A sheet of C (isotropic in-plane strain of +0.8%) was studied in SCAN, where its energy relative to the unstrained cell equals 4.199 meV/atom and its mean in-plane stress, positive in tension equals 3.338 N/m. Cu2NiSn in Pm (+1.5% shear strain between [001] and [010]) was studied in LDA, where its density of states within about 0.2 eV of the Fermi level equals 0.432 states/eV per atom, its energy relative to the unstrained cell equals 0.478 meV/atom and its shear stress equals 0.810 GPa. Within PBE+U, V₄Co₃AgO₁₂ in C2/m, no. 12 is found to have a volume of 10.3 Å³/atom. Within PBEsol, ScZnAlO4 in R3m (+2% biaxial strain in the (0001) plane) is found to have a lattice constant a of 3.283 Å, a lattice constant c of 24.83 Å, a density of 4.328 g/cm³, a mean distance to the nearest neighbour of 1.927 Å, a shortest distance from Zn to its first shell of neighbours of 1.949 Å and a longest distance from Zn to its first shell of neighbours of 1.997 Å. Within SevenNet-l3i5 (machine-learned potential), Lu₂GaAlO₆ in Cm, no. 8 (remark: without LO-TO splitting) is found to have a highest zone-center phonon of 763 cm-1. SiGe in I4̄m2, no. 119 (-2.4% (001) biaxial strain, out-of-plane dimension fixed) was studied in PBEsol, where its lowest optical phonon at the zone centre (negative if imaginary) equals 68.71 cm⁻¹. Within PBEsol, TaNi₃Cu₃Ga in Pmmm, no. 47 (P = 12 GPa) is found to have a longest distance from Ta to its first shell of neighbours of 2.616 Å and a change in volume of -5.285 %. Ta₅W₅N₁₂ in P321, no. 150 was studied in MACE-MPA-0 (machine-learned potential), where its elastic constant C44 equals 100.4 GPa, its Poisson's ratio (Hill average) equals 0.326, its longitudinal speed of sound in a polycrystal equals 5.259 km/s, its transverse speed of sound in a polycrystal equals 2.675 km/s and its elastic Debye temperature equals 404.0 K. Within r2SCAN, Ge2SSe3 in C2 (-0.8% uniaxial strain along [001]) is found to have a calculated smallest direct gap of 2.353 eV. Experiment gives HgS (cinnabar, P3121) a density of 8.12 g/cm³ (293 K). Within r2SCAN, HgS in P6₃/mmc, no. 194 is found to have a density of 8.908 g/cm³, a mean distance to the nearest neighbour of 2.790 Å, a lattice constant a of 3.881 Å, a lattice constant c of 6.651 Å and a shortest distance from Hg to another atom of 2.790 Å. Mg₃ZnS₃Se in Pmm2, no. 25 (-2% equibiaxial strain in (001)) was studied in PBEsol, where its calculated smallest direct gap equals 2.486 eV. Within PBEsol, B₃N₂P in Cm, no. 8 (+2.4% [010] uniaxial strain, lateral dimensions fixed) is found to have a hole mass (harmonic mean over directions) of 0.539 m_e, an energy relative to the unstrained cell of 7.767 meV/atom and a uniaxial stress, positive in tension of 13.47 GPa. Within vdW-DF, InGaP₂ in P3m1, no. 156 (+4.5% equibiaxial strain in (0001)) is found to have a volume of 27.0 Å³/atom. Mg₂ZnO₃ in P3̄m1, no. 164 (+0.5% equibiaxial strain in (112̄0)) was studied in PBEsol, where its static dielectric constant equals 14.3. Within WC, HfVO₄ in P4̄m2, no. 115 (remark: doubtful: it includes the strain energy of another functional's geometry) is found to have a formation energy of -2.94 eV/atom. Within PBEsol, HfW₂MoN₄ in P6̄m2, no. 187 (+0.5% [0001] uniaxial strain) is found to have a lattice constant a of 2.869 Å, a lattice constant c of 11.61 Å, a density of 14.01 g/cm³, a mean distance to the nearest neighbour of 2.171 Å, a shortest distance from Hf to its first shell of neighbours of 2.271 Å and a longest distance from Hf to its first shell of neighbours of 2.271 Å. CoB in Pnma, no. 62 was studied in PBEsol (remark: doubtful), where its density of states within about 0.2 eV of the Fermi level equals 0.192 states/eV per atom. When unstrained SiO2 (P42/mnm) is measured, the optical gap is 8.75 eV (single crystal, 290 K, optical absorption threshold). α-quartz SiO₂ (+2.4% equibiaxial strain in (0001)) was studied in PBEsol, where its calculated smallest direct gap equals 5.881 eV. Within PBEsol, WTiSi₂ in Imm2, no. 44 (+0.5% [001] uniaxial strain) is found to have a volume of 14.5 Å³/atom. Within PBE, Ta₂Nb₅VN₈ in P3m1, no. 156 is found to have a density of states within about 0.4 eV of the Fermi level of 0.412 states/eV per atom. WMo₃Se₄Te₄ in Pm, no. 6 was studied in PBE (remark: doubtful: it includes the strain energy of another functional's geometry), where its formation energy equals -0.37 eV/atom. Within LDA, a sheet of Ga₂TeSe is found to have an electron effective mass of 0.15 m_e. Within PBE0@PBE, a sheet of BiSb₅Se₉ is found to have an electron affinity of 4.60 eV. Al₂CS in P3m1, no. 156 (-1.6% equibiaxial strain in (112̄0)) was studied in SCAN (remark: doubtful), where its hole mass (harmonic mean over directions) equals 0.542 m_e. In the lab, CdF2 (Fm-3m) shows a smallest direct gap of 8.4 eV. fluorite CdF2 in Fm-3m was studied in HSE06@PBE, where its calculated smallest direct gap equals 5.486 eV. Within LDA+U, perovskite KNiF₃ (+1.5% equibiaxial strain in (001)) (remark: not the ground state) is found to have a volume of 12.0 Å³/atom. Experiment gives Si (Fd-3m) a shear modulus of 66.6 GPa (isotropic aggregate from single-crystal elastic data) and a Young's modulus of 161 GPa (polycrystal). Within PBE, beta-tin Si in I41/amd is found to have a density of states within about 0.2 eV of the Fermi level of 0.361 states/eV per atom, a mean Fermi velocity of 12.46 10⁵ m/s, a shear modulus (Hill average) of 51.35 GPa, a Young's modulus (Hill average) of 132.8 GPa and an energy relative to the diamond structure of 289.6 meV/atom. GeIn in Pm3̄m, no. 221 was studied in PBEsol, where its volume equals 21.8 Å³/atom. Within PBEsol, CaAl₂HfO₆ in Imm2, no. 44 is found to have an electron effective mass of 1.09 m_e. Within PBEsol, TiVO4 in P-421m (+1.5% biaxial strain in the (100) plane) (remark: doubtful) is found to have an energy relative to the unstrained cell of 4.064 meV/atom. Within r2SCAN, AuCu₃InBi in P6̄m2, no. 187 is found to have a density of states within about 0.2 eV of the Fermi level of 0.280 states/eV per atom. In experiments on unstrained SnTe (Fm-3m), the shear modulus is 20.8 GPa (isotropic average of measured elastic constants), the Young's modulus is 51.2 GPa (ultrasonic pulse echo), the Poisson's ratio is 0.267 (isotropic average of measured elastic constants), the longitudinal speed of sound is 3005 m/s, or 3.005 km/s and the transverse speed of sound is 1838 m/s. In experiments on unstrained SnTe (cubic, Fm-3m), the Debye temperature is 140 K. Within PBEsol, SnTe in R-3m (on the lattice of GeTe) is found to have a shear modulus (Hill average) of 31.24 GPa, a Young's modulus (Hill average) of 84.29 GPa, a Poisson's ratio (Hill average) of 0.349, a longitudinal speed of sound in a polycrystal of 4.152 km/s, a transverse speed of sound in a polycrystal of 2.000 km/s and an elastic Debye temperature of 225.4 K.